First-principles data

When a neutral W vacancy (site 3 of 4) in W4S7Te [P3m1] (36-atom cell, from the pure elements) is calculated with DFT-LDA (remark: doubtful: it includes the strain energy of another functional's geometry), the formation energy is 6.46 eV.
When Al<sub>3</sub>InP<sub>3</sub>As [Amm2] is calculated with DFT (PBEsol), the calculated E<sub>gap</sub> is 0.84 eV.
When Zr<sub>3</sub>TiRe<sub>8</sub> intermetallic [P3m1] is calculated with PET-OMat-S (machine-learned potential), the enthalpy of formation is -0.34 eV per atom.
We ran PBE0@PBE on magnesium zinc oxide (Mg<sub>5</sub>ZnO<sub>6</sub>) [C2/m] and found that its calculated E<sub>gap</sub> is 6.22 eV.
We ran DFT (PBE) on a (10-10)-oriented surface of W<sub>2</sub>Mo intermetallic [P-3m1] (7.7 Å film) and found that its electronic density of states near the Fermi level (within about 0.2 eV) is 0.884 states/eV per atom.
We ran DFT (PBE) on Si (111) (12.6 Å film, hydrogen-capped) and found that its slab thickness between the outermost non-H nuclei is 10.20 Å and its minimum interatomic distance excluding H atoms is 2.359 Å.
When scandium gallium aluminum nitride (Sc<sub>3</sub>Ga<sub>2</sub>AlN<sub>6</sub>) [Cm] is calculated with r2SCAN meta-GGA, the a-axis lattice constant is 11.43 Å, the b-axis lattice constant is 3.372 Å and the unit-cell parameter c is 7.733 Å.
When the (010) surface of GaAlSe3 [Cm] (7.6 Å film) is calculated with vdW-DF, the ionization potential (IP) is 5.23 eV.
We ran DFT (PBE) on the (100) surface of Ni2MnGa [I4/mmm] (3.8 Å film) and found that its magnetic moment per atom is 1.14 μB/atom.
When neutral Si on the Cr site (Si<sub>Cr</sub>) in a sheet of CrSiTe<sub>3</sub> (30-atom cell, from the pure elements) is calculated with PET-OMat-S+D3(BJ) (machine-learned potential), the formation energy is 0.90 eV.
We ran DFT (PBE) on LaAgAl<sub>3</sub> intermetallic [I4mm] and found that its enthalpy of formation is -0.45 eV per atom.
We ran DFT (PBE) on a (11-20)-oriented surface of copper gallium aluminum oxide (Cu<sub>2</sub>GaAlO<sub>4</sub>) [P-3m1] (5.9 Å film) and found that its mean nearest-neighbor separation is 1.841 Å, its slab thickness between the outermost nuclei is 4.735 Å and its min. internuclear distance is 1.780 Å.
We ran PBE+D3(BJ) on a freestanding sheet of Hg<sub>2</sub>GeO<sub>4</sub> [Fddd] (1 layer) and found that its direction-averaged hole mass m<sub>h</sub> (harmonic mean) is 6.551 m₀.
When a (010)-oriented surface of lithium titanium oxide (Li<sub>2</sub>TiO<sub>3</sub>) [Immm] (7.9 Å film) is calculated with r2SCAN meta-GGA, the calculated E<sub>g</sub>^dir is 3.626 eV.
We ran DFT-LDA on wurtzite CdSe (10-10) [P6<sub>3</sub>mc] (3.8 Å film) and found that its ionization potential (IP) is 5.85 eV. Experiment gives CdSe (P63mc) an ionisation energy of 6.62 eV (photoemission).
We ran DFT (PBEsol) on a (100)-oriented surface of palladium nickel silicide (PdNiSi<sub>2</sub>) [Pmn2<sub>1</sub>] (6.8 Å film) and found that its surface energy σ is 1.81 J/m^2.
We ran r2SCAN+D3(BJ) on a sheet of W2S3Te [Pmn21] (2 layers) (remark: doubtful) and found that its electron affinity χ is 5.24 eV.
When a (010)-oriented surface of indium gallium phosphide (InGa<sub>4</sub>P<sub>5</sub>) [Cm] (5.8 Å film) is calculated with HSE06@PBE, the ionization potential (IP) is 5.79 eV.
We ran DFT (PBEsol) on a neutral In-site vacancy (V<sub>In</sub>) in ScPtIn intermetallic [P31m] (27-atom cell) and found that its electronic density of states near the Fermi level (within about 0.4 eV) is 0.601 states/eV per atom.
We ran PET-OMAD-S (machine-learned potential) on a (010)-oriented surface of lead silicide (Pb<sub>2</sub>Si) [Imm2] (20.8 Å film) (remark: doubtful: the cells may differ in a second way, such as a distortion that only some of them made, so their differences needn't come from the stated change) and found that its surface energy σ is -0.12 J/m^2.
We ran DFT (PBEsol) on zinc blende BAs (110) (13.5 Å film) and found that its surface energy σ is 1.70 J/m^2.
We ran TPSS on neutral In on the Ga site (In<sub>Ga</sub>) (site 4 of 4) in indium gallium aluminum antimonide (InGa<sub>4</sub>Al<sub>2</sub>Sb<sub>7</sub>) [Cm] (42-atom cell, from the pure elements) (remark: doubtful: it includes the strain energy of another functional's geometry) and found that its formation energy is 0.27 eV.
We ran DFT (PBEsol) on Fe (001) [Fm-3m] (3.4 Å film) (remark: doubtful) and found that its vacuum work function is 5.02 eV. In the lab, Fe (Im-3m) shows a work function of 4.67 eV ((001) face).
We ran DFT (PBEsol) on neutral Li on the Pb site (Li<sub>Pb</sub>) in Li<sub>3</sub>Pb intermetallic [Fm-3m] (32-atom cell) and found that its average outward breathing displacement of the defect's nearest neighbours is 0.100 Å and its largest host-atom relaxation distance is 0.116 Å.